DFT results

Q: What does DFT (r2SCAN) give for cubic SbNa3 [Fm-3m, no. 225]?
A: The mean atomic volume is 26 Å^3/atom.
Experimentally, SbNa3 (P63/mmc) has a volume of 29.48 Å³/atom (diffraction).

Q: What does DFT-PBEsol give for ScZrGa2 [Pmmm, no. 47]?
A: The mean atomic volume is 18 Å^3/atom.

Q: What does PET-OMAD-S (machine-learned potential) give for Y3Si2Br [P-3m1, no. 164]?
A: The mean atomic volume is 25 Å^3/atom.

Q: What does MACE-MPA-0 (machine-learned potential) give for Mg2PCl [R3m, no. 160]?
A: The mean atomic volume is 25 Å^3/atom.

Task: estimate the DFT-PBE result for GaAlSb2 [P3m1, no. 156].
Answer: mean atomic volume 30 Å^3/atom

Q: What does DFT-PBEsol give for cubic CsSnBr3 [Pm-3m, no. 221]?
A: The mean atomic volume is 39 Å^3/atom.

Task: estimate the DFT-PBE result for ScAlN2 [P3m1, no. 156] (at 9 GPa).
Answer: mean atomic volume 12 Å^3/atom

Q: What does PET-MAD-S 1.6 (machine-learned potential) give for MoWC2 [P3m1, no. 156]?
A: The mean atomic volume is 13 Å^3/atom.

Task: estimate the DFT-PBEsol result for NbP [I41md, no. 109].
Answer: mean atomic volume 16 Å^3/atom

Q: What does MACE-MPA-0 (machine-learned potential) give for Ti3MoAl8 [Amm2] (+1.5% uniaxial strain along [100])?
A: The mean atomic volume is 16 Å^3/atom.

Q: What does DFT-PBE give for In5AlP6 [Pm] (+0.5% biaxial strain in the (001) plane)?
A: The mean atomic volume is 26 Å^3/atom.

Q: What does MACE-MPA-0+D3(BJ) (machine-learned potential) give for LaAlO3 [Imma] (-1% uniaxial strain along [001])?
A: The mean atomic volume is 11 Å^3/atom.
When unstrained LaAlO3 (Pm-3m) is measured, the volume is 11.08 Å³/atom (diffraction).

Q: What does DFT-PBEsol give for ScTi3C4 [Cmmm, no. 65] (+3% biaxial strain in the (010) plane)?
A: The mean atomic volume is 11 Å^3/atom.

Q: What does PET-OMat-S (machine-learned potential) give for W3Ta4 [R-3m]?
A: The mean atomic volume is 18 Å^3/atom.

Task: estimate the DFT-PBE result for HgZnSe2 [P3m1, no. 156] (-2% uniaxial strain along [0001]).
Answer: mean atomic volume 27 Å^3/atom

Task: estimate the PET-OMat-S (machine-learned potential) result for cubic SrTiO3 [Pm-3m, no. 221] (+0.8% biaxial strain in the (001) plane).
Answer: mean atomic volume 12 Å^3/atom
When unstrained SrTiO3 (Pm-3m) is measured, the volume is 11.85 Å³/atom (diffraction).

Task: estimate the SevenNet-0 (machine-learned potential) result for ScGa2AlN4 [P-42m] (at 4 GPa).
Answer: mean atomic volume 12 Å^3/atom

Q: What does DFT-PBE give for ScFe2 [Fd-3m]?
A: The mean atomic volume is 14 Å^3/atom.
Experiment gives it a volume of 14.53 Å³/atom (diffraction).

Task: estimate the DFT-PBEsol result for Li5NbO5 [C2/m, no. 12].
Answer: mean atomic volume 10 Å^3/atom

Q: What does DFT (r2SCAN) give for WTiCN [P2/m, no. 10]?
A: The mean atomic volume is 10 Å^3/atom.

Task: estimate the DFT-PBEsol result for Al2AsSb [C222, no. 21] (-4.5% uniaxial strain along [100]).
Answer: mean atomic volume 26 Å^3/atom

Q: What does PET-OMat-S (machine-learned potential) give for FeCo2NiB4 [Pm] (+2% uniaxial strain along [010])?
A: The mean atomic volume is 8 Å^3/atom.

Q: What does DFT-PBE give for Sn5SbAs6 [Cm] (+0.5% biaxial strain in the (100) plane)?
A: The mean atomic volume is 26 Å^3/atom.

Q: What does DFT-PBE give for MoMnPb4 [P6222]?
A: The mean atomic volume is 24 Å^3/atom.

Task: estimate the MACE-MPA-0 (machine-learned potential) result for VAlO3 [R-3, no. 148] (-1.5% biaxial strain in the (0001) plane).
Answer: mean atomic volume 9 Å^3/atom

Q: What does SevenNet-l3i5 (machine-learned potential) give for GeBi2Se2Te2 [Imm2, no. 44]?
A: The mean atomic volume is 32 Å^3/atom.

Q: What does DFT-PBEsol give for SrYIr4C4 [F222, no. 22] (at 8 GPa)?
A: The mean atomic volume is 14 Å^3/atom.

Task: estimate the DFT-PBEsol result for HgZnSeTe [P3m1, no. 156] (+1.5% biaxial strain in the (11-20) plane).
Answer: mean atomic volume 29 Å^3/atom

Task: estimate the DFT-PBEsol result for SnSi3C2Ge2 [Pmm2, no. 25].
Answer: mean atomic volume 16 Å^3/atom

Q: What does DFT-PBE give for Sc3InN4 [C2/m, no. 12] (-0.5% biaxial strain in the (001) plane)?
A: The mean atomic volume is 12 Å^3/atom.

Task: estimate the optB88-vdW result for TiW2MoS8 [P3m1].
Answer: mean atomic volume 19 Å^3/atom

Task: estimate the DFT-PBE result for Al4AsN3 [P-43m, no. 215].
Answer: mean atomic volume 13 Å^3/atom